formula; symmetry; functional; E_form [eV atom⁻¹]; experimental value
rock-salt CaS; Fm-3m; r²SCAN+D4; -2.47; formation enthalpy = -480 kJ/mol (298 K)
Y2C electride; R-3m; revPBE; -0.31; -
monoclinic GaSe2Tl; -; DFT (r2SCAN); -0.69; -
BiISe; Pnma; r²SCAN+D4; -0.49; formation enthalpy = -0.3538 eV/atom (powder, 298 K, EMF with an ionic-liquid electrolyte)
Cr2O12S3; R-3; r²SCAN0; -1.84; formation enthalpy = -695.7 kcal/mol (298 K)
As2U; P4/nmm; rVV10; -0.71; formation enthalpy = -251 kJ/mol (298 K)
cubic Laves phase Al2Lu; Fd-3m; MACE-MPA-0 (a learned potential that was trained on PBE), at its own relaxed structure and not DFT's; -0.49; -
CaI2; P-3m1; DFT-PBEsol; -1.63; formation enthalpy = -533.5 kJ/mol (single crystal, 298 K)
Cd2Sb2Sr; P-3m1; r²SCANh; -0.69; -
alpha-P2Zn3; P42/nmc; rev-vdW-DF2; -0.19; formation enthalpy = -0.3296 eV/atom (tetragonal, 298 K)
zinc-blende InAs; F-43m; BEEF-vdW, with its ensemble's spread; -0.23; formation enthalpy = -57.7 kJ/mol (zincblende, 300 K)
NaCl-type AsTm; -; vdW-DF-cx; -1.57; formation enthalpy = -72.8 kcal/mol (NaCl structure)
CrB-type PdZr; -; B3LYP; -0.79; PdZr (Cm): formation enthalpy = -122.6 kJ/mol, or -0.6353 eV/atom (high-temperature mixing calorimetry at 1400 K)
cubic perovskite Cl3CsSn; -; r²SCAN0; -1.61; -
Heusler InNi2Ti; -; PBE+D3; -0.38; formation enthalpy = -114 kJ/mol (by high-temperature direct reaction calorimetry)
CsHgSe3Y; Cmcm; RPBE; -1.16; -